- Zn2SSe (P-4m2), +1.5% biaxial strain in the (110) plane: DFT-PBE (remark: without LO-TO splitting) maximum zone-center phonon frequency (no LO-TO splitting) 265 1/cm
- alpha-magnesium hydride (P4_2/mnm, no. 136): DFT (r2SCAN) (remark: without LO-TO splitting) maximum zone-center phonon frequency (no LO-TO splitting) 1518 1/cm
- ThRh3 (Pm-3m): DFT-PBEsol (remark: without LO-TO splitting) maximum zone-center phonon frequency (no LO-TO splitting) 181 1/cm
- Zn3Ga2O6 (R3m, no. 160): SevenNet-l3i5 (machine-learned potential) (remark: without LO-TO splitting) maximum zone-center phonon frequency (no LO-TO splitting) 609 1/cm
- InAl2BP4 (P3m1, no. 156): PBEsol+D3(BJ) (remark: without LO-TO splitting) maximum zone-center phonon frequency (no LO-TO splitting) 690 1/cm
- Sn6Ge3Si (R3m, no. 160): GFN1-xTB (tight binding) (remark: without LO-TO splitting) maximum zone-center phonon frequency (no LO-TO splitting) 348 1/cm
- La3Ga (Pm-3m, no. 221): PET-OMat-S (machine-learned potential) (remark: without LO-TO splitting) maximum zone-center phonon frequency (no LO-TO splitting) 98 1/cm
- NiCuAl2 (R3m, no. 160): PET-OMat-S (machine-learned potential) (remark: without LO-TO splitting) maximum zone-center phonon frequency (no LO-TO splitting) 371 1/cm
- cubic MgPb2TeO6, +1.5% biaxial strain in the (001) plane: DFT (r2SCAN) (remark: without LO-TO splitting) maximum zone-center phonon frequency (no LO-TO splitting) 759 1/cm [expt.: unstrained MgPb2TeO6 (Fm-3m): highest zone-centre phonon 761 cm⁻¹ (powder, Raman)]
- Si3Ge2Sn (P3m1, no. 156), +0.5% biaxial strain in the (0001) plane: DFT-PBEsol (remark: without LO-TO splitting) maximum zone-center phonon frequency (no LO-TO splitting) 459 1/cm
- Zr5C3Si2 (R-3m, no. 166): PET-OMat-S (machine-learned potential) (remark: without LO-TO splitting) maximum zone-center phonon frequency (no LO-TO splitting) 590 1/cm
- WPtSi (Pnma): DFT-PBEsol (remark: without LO-TO splitting) maximum zone-center phonon frequency (no LO-TO splitting) 442 1/cm
- Ta3Cr3Ga2 (Pmm2, no. 25): PET-OMat-S (machine-learned potential) (remark: without LO-TO splitting) maximum zone-center phonon frequency (no LO-TO splitting) 263 1/cm
- Se (P3121), +1% uniaxial strain along [0001]: optB88-vdW (remark: without LO-TO splitting) maximum zone-center phonon frequency (no LO-TO splitting) 193 1/cm [expt.: unstrained Se (trigonal selenium, P3121): highest zone-centre phonon 237 cm⁻¹ (single crystal, A1, Raman)]
- GeSi2 (I-4m2, no. 119), +2% uniaxial strain along [001]: PET-OMAD-S (machine-learned potential) (remark: without LO-TO splitting) maximum zone-center phonon frequency (no LO-TO splitting) 470 1/cm
- tungsten trisulphide (Pm-3m, no. 221), -1.2% biaxial strain in the (111) plane: rev-vdW-DF2 (remark: without LO-TO splitting) maximum zone-center phonon frequency (no LO-TO splitting) 397 1/cm
- Ta2Al3C4 (P63/mmc): PET-OMAD-S (machine-learned potential) (remark: without LO-TO splitting) maximum zone-center phonon frequency (no LO-TO splitting) 860 1/cm
- thortveitite-type magnesium pyroarsenate, -3% biaxial strain in the (010) plane: PET-OMat-S (machine-learned potential) (remark: without LO-TO splitting) maximum zone-center phonon frequency (no LO-TO splitting) 976 1/cm [expt.: unstrained Mg2As2O7 (C2/m): highest zone-centre phonon 1006 cm⁻¹ (powder, highest infrared absorption maximum)]
- rocksalt lithium chloride: MACE-MPA-0 (machine-learned potential) (remark: without LO-TO splitting) maximum zone-center phonon frequency (no LO-TO splitting) 193 1/cm [expt.: LiCl (Fm-3m): highest zone-centre phonon 201 cm⁻¹ (film, far-infrared transmission)]
- Cd3S2Te (P3m1, no. 156), -1% biaxial strain in the (0001) plane: Stillinger-Weber (force field) (remark: without LO-TO splitting) maximum zone-center phonon frequency (no LO-TO splitting) 367 1/cm
- TlO4Cl (F-43m, no. 216), +1.5% biaxial strain in the (110) plane: DFT-PBE (remark: without LO-TO splitting) maximum zone-center phonon frequency (no LO-TO splitting) 995 1/cm
- B2 NiAl (Pm-3m), at 4.5 GPa: DFT-PBEsol (remark: without LO-TO splitting) maximum zone-center phonon frequency (no LO-TO splitting) 319 1/cm
- HfSi5C6 (P3m1, no. 156): PET-OMAD-S (machine-learned potential) (remark: without LO-TO splitting) maximum zone-center phonon frequency (no LO-TO splitting) 903 1/cm
- TaNbC2 (P-6m2): PET-OMat-S (machine-learned potential) (remark: without LO-TO splitting) maximum zone-center phonon frequency (no LO-TO splitting) 705 1/cm
- Mo2Te3S, two-dimensional crystal, +1.2% biaxial strain in its plane: SevenNet-0 (machine-learned potential) (remark: without LO-TO splitting) maximum zone-center phonon frequency (no LO-TO splitting) 299 1/cm
- YCl3, sheet, +0.75% biaxial strain in its plane: PET-OMAD-S (machine-learned potential) (remark: without LO-TO splitting) maximum zone-center phonon frequency (no LO-TO splitting) 296 1/cm
- magnesium germanium nitride (P3m1, no. 156), -0.5% biaxial strain in the (0001) plane: DFT-PBEsol (remark: without LO-TO splitting) maximum zone-center phonon frequency (no LO-TO splitting) 822 1/cm
- Pb3Si3C2 (P3m1, no. 156): PET-OMat-S (machine-learned potential) (remark: without LO-TO splitting) maximum zone-center phonon frequency (no LO-TO splitting) 858 1/cm
- m-hafnia: DFT-PBEsol (remark: without LO-TO splitting) maximum zone-center phonon frequency (no LO-TO splitting) 768 1/cm [expt.: highest zone-centre phonon 773 cm⁻¹ (Raman scattering)]
- antimony(III) telluride (Pnma, no. 62): MACE-MPA-0+D3(BJ) (machine-learned potential) (remark: without LO-TO splitting) maximum zone-center phonon frequency (no LO-TO splitting) 157 1/cm [expt.: Sb2Te3 (rhombohedral, R-3m): highest zone-centre phonon 165 cm⁻¹ (Raman spectroscopy)]
- Zr5CN4 (R-3m, no. 166): PET-MAD-S 1.6 (machine-learned potential) (remark: without LO-TO splitting) maximum zone-center phonon frequency (no LO-TO splitting) 554 1/cm
- YGa2AlO6 (R3, no. 146): SevenNet-l3i5 (machine-learned potential) (remark: without LO-TO splitting) maximum zone-center phonon frequency (no LO-TO splitting) 639 1/cm